Calculated properties

Formula, Symmetry, System, Theory, Result, experiment
CaAg2, #74, -, PBEsol, V/N 22 Å^3/atom, volume = 23.05 Å³/atom (diffraction)
Al2Ga2PAs3, #216, -, PET-OMAD-S (machine-learned potential), shear modulus (VRH average) 37.55 GPa; Young's modulus (Voigt–Reuss–Hill average) 95.26 GPa; C11 101.6 GPa; C12 52.02 GPa; C44 49.63 GPa; Poisson's ratio (Voigt–Reuss–Hill average) 0.268, -
Ti8Al4CN3, #164, "-3% strain along [1-100], no Poisson relaxation", r²SCAN, electronic DOS in a window of about ±0.4 eV centered on the Fermi energy 0.411 states/eV per atom; strain energy 13.15 meV/atom; uniaxial stress (tension positive) -10.88 GPa, -
Ba2UCuO6, I4/mmm, -, PBEsol+U, maximum local spin moment 0.541 μ_B, -